{"formula": "BN", "sg": "P6̄m2", "case": "nanosheet, 1-layer-thick film", "xc": "PBEsol", "directional harmonic mean hole mass ⟨1/mh*⟩⁻¹ [mₑ]": 0.633}
{"formula": "Si₃C₂Ge", "sg": "P2₁", "xc": "MACE-MPA-0 (machine-learned potential)", "arithmetic mean of the Voigt and Reuss shear moduli [GPa]": 65.27, "Young's modulus (Voigt–Reuss–Hill average) [GPa]": 169.9, "Poisson's ratio (Voigt–Reuss–Hill average)": 0.302, "Vickers hardness HV from an empirical formula [GPa]": 9.856, "polycrystalline P-wave velocity [km s⁻¹]": 7.839, "vt (polycrystal) [km s⁻¹]": 4.178}
{"formula": "rock-salt PbTe", "sg": "Fm-3m", "case": "(001) surface, 16.1 Å film", "xc": "HSE06@PBE", "conduction band minimum below the vacuum level [eV]": 3.60, "experiment": "PbTe (Fm-3m): electron affinity 4.6 eV (photoemission)"}
{"formula": "(100)-oriented Hg₂Ca₃ surface", "sg": "P4/mbm", "case": "d_slab = 16.7 Å", "xc": "PET-OMAD-S (machine-learned potential)", "E_surf [J/m²]": 0.66}